Calculated properties

orthorhombic Ba1 S3 Te1 (001) [Pnma], 5.5 Å thick layer by hybrid DFT (HSE06) => valence band maximum below the vacuum level 5.3 eV
WMoS3Se, As substituting for S (site 2 of 3) in a sheet, 16.7% As by MS1 (remark: doubtful) => E_vac − E_F 5.5 eV
monoclinic Al1 As5 Ga5 Sb1 [Cm], Li_i^0 defect, 36-atom simulation cell by r2SCAN+rVV10+SOC => theoretical widest band gap in the vicinity of the Fermi level 0.807 eV, theoretical energy gap between occupied and unoccupied states 0.000 eV
rhombohedral La1 S2 Y1 (11-20) [R-3m], 5.9 Å thick layer by r2SCAN+SOC (remark: doubtful: it includes the strain energy of another functional's geometry) => surface energy per unit area 1.1 J/m2
Hf2Mo2C3 [P-1], neutral C vacancy (next to 4 Hf and 2 Mo), 35-atom cell by rev-vdW-DF2 => electronic DOS in a window of about ±0.4 eV centered on the Fermi energy 0.411 states/eV per atom
Heusler MnFe2Si, Na_Si defect, 1 out of 8 by PBEsol+DMFT => largest persistent d-electron local moment in the paramagnet 2.654 μ_B, largest instantaneous d-electron local moment 3.008 μ_B
cubic Cu1 O6 Po1 Ra2 [Fm-3m], Br_Po defect, 1 out of 4 by hybrid DFT (HSE06) (remark: doubtful: it includes the strain energy of another functional's geometry) => ΔE_sub 3.0 eV
tetragonal Ge1 Ir1 Mg1 (100) [P4/nmm], 12.2 Å thick layer by DFT (LDA) => electronic DOS in a window of about ±0.2 eV centered on the Fermi energy 0.514 states/eV per atom
monoclinic Ba2 Ga2 O5 [C2/m] by hybrid DFT (HSE06) => electron band mass 0.36 m₀
Cd2SnO4 [Pbam] by hybrid DFT (HSE06) => a 5.568 Å, cell parameter along the b axis 9.969 Å, c 3.194 Å, calculated density 7.633 g cm⁻³, mean nearest-neighbour distance 2.122 Å, shortest interatomic distance 2.047 Å; vs lab value: a = 5.546, b = 9.888, c = 3.193 Å (diffraction, on the paper's own axes)
orthorhombic H2 I1 Na3 (100) [Immm], 8.6 Å thick layer by WC => electron affinity 1.1 eV
NiZnGeO4 [Cmcm] by PET-OMat-S (machine-learned potential) (remark: not the ground state) => G_VRH 54.81 GPa, Young's modulus (Voigt–Reuss–Hill average) 144.9 GPa, Poisson's ratio (Hill) 0.322